Simulation summary

MgZr2As3Cl (P4/mmm, No. 123) by PBEsol → density of states N(E) averaged over approximately EF ± 0.2 eV 0.322 states/eV per atom, Hill-averaged shear modulus GH 44.51 GPa, Hill-averaged Young's modulus 113.9 GPa, elastic stiffness c11 142.6 GPa, elastic stiffness c12 90.99 GPa, elastic stiffness c13 28.24 GPa
MoPF (P-6m2, No. 187) by r2SCAN+rVV10 → density of states N(E) averaged over approximately EF ± 0.2 eV 0.806 states/eV per atom, near-EF spin polarization 41.25 %
α-MoSi2 (I4/mmm), +0.75% biaxial strain in the (110) plane by r2SCAN → density of states N(E) averaged over approximately EF ± 0.2 eV 0.074 states/eV per atom
NbTiS4 (P-6m2, No. 187), shear strain of +2.25% between the [11-20] and [1-100] directions by r2SCAN+D3(BJ) → density of states N(E) averaged over approximately EF ± 0.2 eV 0.472 states/eV per atom, strain energy 1.808 meV atom⁻¹, τ 1.315 GPa
In2NTe (R-3m, No. 166) by PBE → density of states N(E) averaged over approximately EF ± 0.2 eV 0.397 states/eV per atom, ⟨vF⟩ 6.891 10⁵ m/s
CuBi (R-3m), on the lattice of CuIn by rSCAN → density of states N(E) averaged over approximately EF ± 0.2 eV 0.313 states/eV per atom, ⟨vF⟩ 13.75 10⁵ m/s
WRuCuAl (Pmmm, No. 47), at p = 2.5 GPa by PBEsol → density of states N(E) averaged over approximately EF ± 0.2 eV 0.473 states/eV per atom, ⟨vF⟩ 5.108 10⁵ m/s
FeF2 (P42/mnm, No. 136), -1% [110] uniaxial strain by PBEsol (remark: not the ground state) → density of states N(E) averaged over approximately EF ± 0.2 eV 0.594 states/eV per atom, near-EF spin polarization -100 %, largest single-site spin moment (m_max) 3.668 μ_B, strain energy 0.854 meV atom⁻¹, stress along the uniaxial loading direction (positive for tension) -1.736 GPa; vs measured: unstrained FeF2 (rutile, P42/mnm): ordered moment = 3.93 μB (single crystal, for Fe, high-energy nonresonant magnetic x-ray diffraction)
WP (P-6m2, No. 187) by PBE → density of states N(E) averaged over approximately EF ± 0.2 eV 0.402 states/eV per atom, ⟨vF⟩ 6.557 10⁵ m/s
NbWS4 (Cm) by LDA → density of states N(E) averaged over approximately EF ± 0.2 eV 0.460 states/eV per atom
beta-Ti, at p = 20 GPa by r2SCAN → density of states N(E) averaged over approximately EF ± 0.2 eV 1.772 states/eV per atom, ⟨vF⟩ 3.583 10⁵ m/s
Pd (Fm-3m) by PBE → density of states N(E) averaged over approximately EF ± 0.2 eV 2.231 states/eV per atom, ⟨vF⟩ 2.781 10⁵ m/s, Drude ħω_p (rms average over x, y and z) 7.034 eV, orientationally averaged ρλ figure of merit 4.333 10⁻¹⁶ Ω m²; vs measured: plasma energy = 5.67 eV (from infrared Drude fit, optical)